Computed values

Q: What does r²SCAN give for the Mg-Zn-Al compound Mg₂Zn₃Al (R3̄m)?
A: The current spin polarisation (positive for majority spin) is 0.00 %, the lowest plasma frequency ω_p along any direction is 6.63 eV, the free-carrier plasma frequency along the direction where it is highest is 6.79 eV, the ρλ figure of merit is 11.0 10⁻¹⁶ Ω m², the resistivity–mean free path product along the most favorable axis is 11.0 10⁻¹⁶ Ω m² and the resistivity scaling figure of merit ρ_0 × λ (worst axis) is 11.0 10⁻¹⁶ Ω m².

Task: estimate the GGA-PBEsol result for the Mg-Ga compound Mg₂Ga₅ (I4/mmm).
Answer: intrinsic (phonon-limited) resistivity along the easy transport direction at 300 K 13.71 μΩ-cm, resistivity anisotropy ρ_max/ρ_min 2.14, phonon-limited electrical resistivity at 77 K from the Ziman formula 2.94 μΩ-cm, temperature coefficient of the phonon-limited resistivity at 300 K 0.356 % per K, Drude transport lifetime τ_tr at T = 300 K 11.5 fs and ħω_p (PBEsol) 5.04 eV

Task: estimate the r²SCAN result for Li₂CsBS₃ (Pnma).
Answer: shear modulus μ 12 GPa and modulus of elasticity 32 GPa

Task: estimate the r2SCAN+rVV10 result for the Li-Ru-In compound LiRuIn₂ (Fm3̄m).
Answer: shear modulus μ 47 GPa and modulus of elasticity 124 GPa

Q: What does r2SCAN+rVV10 give for the Mo-Cr compound MoCr₂ (Fd3̄m)?
A: The current spin polarisation (positive for majority spin) is 0.00 %, the rms Fermi velocity is 2.12 10⁵ m/s, the lowest plasma frequency ω_p along any direction is 3.45 eV, the ρλ figure of merit is 9.9 10⁻¹⁶ Ω m², the resistivity–mean free path product along the most favorable axis is 9.9 10⁻¹⁶ Ω m² and the resistivity scaling figure of merit ρ_0 × λ (worst axis) is 9.9 10⁻¹⁶ Ω m².

Task: estimate the HSE06, with r2SCAN's spin-orbit correction result for beta-Ge₃N₄.
Answer: calculated energy gap of the photodiode's absorbing layer 3.74 eV

Task: estimate the r²SCAN result for a (210)-oriented surface of ScAsS (Pnma).
Answer: IP 5.34 eV

Q: What does r²SCAN give for LaCu2Sb2 (P4/nmm)?
A: The heat of formation is -0.58 eV/atom.

Q: What does r²SCAN give for the (121) surface of FeAu4 (I4/m)?
A: The specific surface energy is 1.04 J/m².

Task: estimate the r²SCAN result for Pt2Ge (I4/mmm).
Answer: magnetic moment 0.00 μB per atom

Task: estimate the HSE result for CoCuO₂ delafossite.
Answer: calculated VBM–CBM gap 2.45 eV

Task: estimate the r2SCANh result for Cu₂Sr₃O₄Cl₂ (I4/mmm).
Answer: magnetic moment 0.00 μB per atom

Q: What does r²SCAN give for PdCrO2 (R-3m)?
A: The maximum magnetic moment on an individual atom is 2.34 μ_B, the saturation magnetization is 0.00 T, the magnitude of the spin polarisation of the Fermi-level density of states is 0.00 % and the ferromagnetic stabilization energy relative to the lowest competing magnetic order is -38 meV per magnetic atom.
When it is measured, the ordered moment is 2.2 μB (for Cr, at 2 K, by neutron diffraction, on a single crystal).

Task: estimate the r²SCAN result for ZnPtF₆ (zinc platinum fluoride) (R3̄).
Answer: magnetic moment 0.00 μB per atom

Q: What does r²SCAN give for YPtIn4 (Cmcm)?
A: The bulk modulus B is 83 GPa.

Task: estimate the HSE result for Tb₂PbTe (terbium lead telluride) (I4₁/amd).
Answer: V/N 30.4 Å^3/atom

Task: estimate the r²SCAN result for B2 RuAl (Pm-3m).
Answer: heat of formation -0.71 eV/atom
Measurements on it find a formation enthalpy of -120 kJ/mol.

Q: What does r2SCAN+rVV10 give for Al₂CS (I4̄2d)?
A: The volumetric mass density is 2.69 g/cm^3, the energy above the convex hull of competing phases is -24 meV atom⁻¹ and the atomisation energy per atom is 5.29 eV/atom.

Task: estimate the r2SCAN+U result for the (110) surface of CaMnSi2O6 (C2/c).
Answer: specific surface energy 0.85 J/m²

Q: What does r2SCAN+rVV10 give for InSiSe₃ (R3̄) (remark: without LO-TO splitting)?
A: The highest phonon wavenumber at q = 0 (without LO–TO splitting) is 539 cm^-1.

Task: estimate the an optimally tuned hybrid with spin-orbit coupling result for Ga₄TeSe₃ (P6₃mc).
Answer: calculated VBM–CBM gap 1.59 eV

Task: estimate the r²SCAN result for NaCl-type BaS.
Answer: r2SCAN phonon thermal conductivity in the a direction at 300 K from Boltzmann transport theory 7.59 W/(m·K), b-axis lattice thermal conductivity at 300 K from the Boltzmann transport equation with r2SCAN 7.59 W/(m·K), lattice thermal conductivity along [001] at 300 K obtained by solving the BTE with r2SCAN force constants 7.59 W/(m·K), mean free path above which phonons carry half of the heat at 300 K (Boltzmann transport, r²SCAN) 177.1 nm, isotopically pure average lattice thermal conductivity at 300 K (r2SCAN, BTE) 7.62 W/(m·K) and τ_4ph⁻¹/τ_tot⁻¹ for heat-carrying modes (r2SCAN-BTE, T = 300 K) 13.1 %

Q: What does r²SCAN give for the Ba-Ag-Au compound Ba₃Ag₃Au₂ (P6̄2m)?
A: The bulk modulus B is 30 GPa.

Task: estimate the r²SCAN result for Sc₂TiN₃ (scandium titanium nitride) (Immm).
Answer: heat of formation -2.09 eV/atom

Q: What does r2SCAN with the coupling to phonons give for Pm3CO2 (C2/c)?
A: The Sommerfeld constant γ from r2SCAN is 3.99 mJ/(mol K²).

Task: estimate the HSE result for cubic Sc2O3 (Ia-3).
Answer: calculated VBM–CBM gap 5.70 eV
As measured, it has a band gap of 6.0 eV (approximate).

Q: What does r2SCAN+rVV10 with independent particles and HSE06's gap, where absorption reaches 1 per μm give for Al₂BeSiN₄ (I4̄2m) (remark: 1.37 eV above the gap)?
A: The photon energy at α = 1 × 10⁴ cm⁻¹ is 6.06 eV.

Task: estimate the PBEsol, for the best-conducting or the mean polarisation result for CaGaGe (calcium gallium germanide) (P6₃/mmc) (wavelength: 555, thickness: 200) (remark: above a zero of ε1 at 0.43 eV that is too damped to count).
Answer: lowest plasmon resonance energy (max-conductivity or avg. polarization) 13.56 eV

Task: estimate the TASK result for Cs₄BaF₆ (cesium barium fluoride) (R3̄c).
Answer: calculated VBM–CBM gap 8.88 eV

Q: What does Boltzmann equation in r2SCAN give for NaZn(SO4)F (C2/c)?
A: The average relative linewidth ⟨Γ/ω⟩ at 300 K from the r2SCAN phonon Boltzmann equation is 20.75 %.

Q: What does rev-vdW-DF2 give for GeSiTe₃ (P3̄1m)?
A: The V/N is 28.9 Å^3/atom.

Task: estimate the r2SCAN+rVV10 result for the Sc-Ta-Co compound Sc₂TaCo₃ (P3̄m1).
Answer: magnetic moment 0.36 μB per atom